When B-phase vanadium dioxide (-1% strain applied along the [100] axis) is calculated with vdW-DF-cx, the magnetization M is 0.3 μB per atom.
We ran GGA-PBEsol on Fe2Pt2Co3 (space group I4/mmm) and found that its magnetization M is 1.6 μB per atom.
When CoMn (space group Pm-3m) is calculated with r²SCAN, the magnetization M is 2.0 μB per atom.
When SnReO5 (space group Amm2) is calculated with SCAN, the magnetization M is 0.0 μB per atom.
When Mn2Co3Ni3 (space group P-4m2) (-1% strain applied along the [001] axis) is calculated with GGA-PBEsol, the magnetization M is 1.2 μB per atom.
When GdRu3Pt3As4 (space group P-6m2) is calculated with PBE+U, the magnetization M is 0.0 μB per atom.
We ran DFT-LDA on CrPbO4 (space group Cmmm) (+1% biaxial strain in the (001) plane) and found that its magnetization M is 0.3 μB per atom.
We ran PBE+U on GdNiGe (space group Pnma) and found that its magnetization M is 2.4 μB per atom.
When Co2Ir (space group I4/mmm) is calculated with GGA-PBEsol, the magnetization M is 0.0 μB per atom.
When chromium thiophosphate (space group C2/m) (-2.25% (001) biaxial strain, out-of-plane dimension fixed) is calculated with rev-vdW-DF2, the magnetization M is 0.5 μB per atom.
When CoNiIn2 (space group P4/mmm) ((100) biaxial strain, ε = +2%) is calculated with WC, the magnetization M is 0.1 μB per atom.
When Fe5Co6Pt2Ni (space group P4mm) (-1.5% strain applied along the [110] axis) is calculated with GGA-PBEsol, the magnetization M is 1.8 μB per atom.
We ran GGA-PBEsol on CeNi5 (space group P6/mmm) (P = 12 GPa, initial space group P6/mmm) (remark: doubtful) and found that its magnetization M is 0.1 μB per atom.
We ran r²SCAN on sodium ferrite (space group C2/m) ((100) biaxial strain, ε = +2.4%) and found that its magnetization M is 0.0 μB per atom. Measurements on unstrained NaFeO2 (R-3m) find a saturation moment per atom of 1.25 μB (in a saturating field, pulsed-field magnetization to 25 T).
When CrVO4 (space group I41md) (+2.25% shear strain between [100] and [001]) is calculated with WC, the magnetization M is 0.5 μB per atom.
When LiVSe2 (space group R-3m) is calculated with GGA-PBEsol, the magnetization M is 0.5 μB per atom.
We ran WC on NaEuZn2 (space group P4/mmm) (at a pressure of 2 GPa) and found that its magnetization M is 0.0 μB per atom.
We ran rev-vdW-DF2 on Bi2CoNiO6 (space group P4mm) (-1% strain applied along the [001] axis) and found that its magnetization M is 0.1 μB per atom.
We ran GGA-PBE on Fe3Co2Ni (space group P2/m) (+1% biaxial strain in the (100) plane) and found that its magnetization M is 2.1 μB per atom.
We ran LDA (VWN) on FePdPt2 (space group Pmmm) ([010]–[100] shear strain: +2.25%) and found that its magnetization M is 0.0 μB per atom.
We ran r²SCAN on Fe2PtPd (space group Pmm2) (ferromagnetic configuration) and found that its magnetization M is 1.7 μB per atom.
When Bi2FeAlO6 (space group R3) (+2% uniaxial strain along [0001]) is calculated with GGA-PBE, the magnetization M is 0.5 μB per atom.
We ran vdW-DF2 on Fe5Pt2Ni4Ag (space group Pmm2) and found that its magnetization M is 1.4 μB per atom.
When Mo6MnSe8 (space group R-3) is calculated with GGA-PBEsol, the magnetization M is 0.3 μB per atom.